Task: estimate the r2SCAN+rVV10 result for cubic CrMnCoSi [F4̄3m] (remark: doubtful: the run may have ended in a false, metastable or unconverged electronic or spin state).
Answer: density of states N(E) averaged over approximately EF ± 0.4 eV 0.411 states/eV per atom, spin polarisation near the Fermi level 43.78 % and largest local spin magnetic moment μ_spin 3.523 Bohr magnetons

Q: What does SevenNet-0 (machine-learned potential) give for tetragonal Y₂ScGe₂ [P4/mbm]?
A: The lowest ω_opt(Γ) (< 0 if imaginary) is 83.36 1/cm.

Q: What does optB88-vdW give for niobium incorporated on the magnesium sublattice (NbMg) in antifluorite Mg₂Ge (1 out of 32) (remark: doubtful: the moment doesn't fit the electron count, so bands are partly filled on this k-mesh)?
A: The net magnetic moment of the simulation cell (spin only) is 1.682 Bohr magnetons and the largest local spin magnetic moment μ_spin is 0.939 Bohr magnetons.

Task: estimate the r2SCAN+D3(BJ)-ATM result for titanium incorporated on the hafnium sublattice (TiHf) in trigonal HfNbWC₃ [P3m1] (1 out of 4).
Answer: density of states N(E) averaged over approximately EF ± 0.4 eV 0.277 states/eV per atom

Task: estimate the HSE result for tetragonal CuInTe₂ [I4̄2d].
Answer: volume per atom 31 A^3/atom
Experimentally, it has a volume of 29.33 Å³/atom (diffraction).

Q: What does r²SCAN give for Hf3Pd3Zn2 [P63/mcm]?
A: The length of lattice vector a is 7.840 Å and the unit-cell edge length c is 5.186 Å.

Task: estimate the HISS result for the (112̄0) surface of trigonal RuTlTeO₆ [P312] (slab thickness = 10.5 Å).
Answer: computed smallest direct gap 0.444 eV and largest local spin magnetic moment μ_spin 0.568 Bohr magnetons

Task: estimate the rVV10 result for gallium incorporated on the tin sublattice (GaSn) (next to 3 S and 3 Se) in trigonal Sn₂GeS₂Se₄ [P3m1] (1 out of 8) (remark: doubtful: it relaxed to a cell whose proportions differ from the given one's by over 8%).
Answer: ΔE_sub 0.4 eV